DFT results

Formula & Symmetry & System & Functional & Remark & Result & experimental value \\
\hline
magnesium manganese telluride (MgMn2Te3) & P-3m1 & at the lattice parameters of CdMn2Te3 & RPBE & - & maximum local spin moment 4.221 μ_B & - \\
WMoS3Se & Cm & - & DFT-LDA & - & harmonic mean of the directional hole effective masses 0.730 mₑ & - \\
vanadium chromium rhenium boride (VCr2Re9B4) & Amm2 & - & DFT (PBE) & - & calculated band gap on the k-point mesh, which may exceed the true gap (0 if below 0.1 eV) 0.00 eV & - \\
hafnium zirconium sulfide (HfZrS4) & - & two-dimensional (2D) nanosheet, +3.6% uniaxial strain along the shortest lattice vector & DFT (PBE) & - & electron affinity 5.16 eV & - \\
orthorhombic FeS2 & - & - & DFT (PBE) & - & volume per atom 13.6 Å³ per atom & volume 13.61 Å³/atom (diffraction) \\
indium scandium nitride (In5ScN6) & P31m & - & r2SCAN meta-GGA & - & volume per atom 15.4 Å³ per atom & - \\
K5TeCl3 & P-62m & - & revPBE & - & calculated direct band gap 0.698 eV & - \\
W3MoSe4Te4 & P3m1 & - & SCAN & doubtful: it includes the strain energy of another functional's geometry & E_f -0.29 eV atom⁻¹ & - \\